## high quartz (SiO2), +0.5% uniaxial strain along [0001]
CHGNet 0.3.0 (machine-learned potential) results
energy relative to the unstrained cell: 0.088 meV/atom
uniaxial stress, positive in tension: 0.398 GPa

## SrBiO2Br in Cmcm, #63
PBEsol results
lattice constant a: 5.753 Å
lattice constant b: 12.70 Å
lattice constant c: 5.649 Å
density: 6.574 g/cm³
mean distance to the nearest neighbour: 2.484 Å
experiment: a = 5.768, b = 12.825, c = 5.646 Å (diffraction, on the paper's own axes)